Crystal	Symmetry	Case	Theory	Result	observed
iron silicide (FeSi$_{2}$)	Fm$\bar{3}$m	-	TM	V/N 12.6 A^3/atom	FeSi2 (P4/mmm): volume 12.47 Å³/atom (diffraction)
Zn$_{4}$P$_{6}$N$_{12}$S	I$\bar{4}$3m	-4.5% [111] uniaxial strain	HSE06	computed band gap 5.83 eV	-